Simulation summary

cubic lanthanum dihydride
functional: PET-MAD-S 1.6 (machine-learned potential)
remark: without LO-TO splitting
ω_max(Γ): 933 cm^-1

CdCl2-type cadmium bromide
functional: PBE+D3(BJ)
remark: without LO-TO splitting
ω_max(Γ): 160 cm^-1

hexagonal diamond silicon [P63/mmc, No. 194], shear strain of +0.75% between the [1-100] and [11-20] directions
functional: PET-MAD-S 1.6 (machine-learned potential)
remark: without LO-TO splitting
ω_max(Γ): 508 cm^-1
observed: unstrained Si (4-layer polytype, P63/mmc): highest zone-centre phonon 516 cm⁻¹ (powder, Raman at room temperature)

PdZnF6 [R-3]
functional: PBEsol
remark: without LO-TO splitting
ω_max(Γ): 576 cm^-1

wurtzite boron nitride, at 16 GPa
functional: PET-OMAD-S (machine-learned potential)
remark: without LO-TO splitting
ω_max(Γ): 1164 cm^-1
observed: BN (hexagonal, AA' stacking, P63/mmc) at ambient pressure: highest zone-centre phonon 1366 cm⁻¹ (Raman spectroscopy)

antiperovskite La3InN
functional: PET-OMAD-S (machine-learned potential)
remark: without LO-TO splitting
ω_max(Γ): 185 cm^-1

fluorite CdF2 [Fm-3m], at 5 GPa
functional: PET-OMAD-S (machine-learned potential)
remark: without LO-TO splitting
ω_max(Γ): 325 cm^-1
observed: CdF2 (Fm-3m) at ambient pressure: highest zone-centre phonon 315 cm⁻¹ (300 K, Raman scattering)

B2 ScRu [Pm-3m, No. 221]
functional: PBE
remark: without LO-TO splitting
ω_max(Γ): 209 cm^-1

Cu3Au-type TiZn3
functional: PET-OMAD-S (machine-learned potential)
remark: without LO-TO splitting
ω_max(Γ): 252 cm^-1

α-titanium, at 15 GPa
functional: PET-OMAD-S (machine-learned potential)
remark: without LO-TO splitting
ω_max(Γ): 292 cm^-1

KNa2CuO2 [I4mm, No. 107], at 4 GPa
functional: PBEsol
remark: without LO-TO splitting
ω_max(Γ): 661 cm^-1

hcp rhenium, -1.5% (10-10) biaxial strain
functional: PBEsol
remark: without LO-TO splitting
ω_max(Γ): 125 cm^-1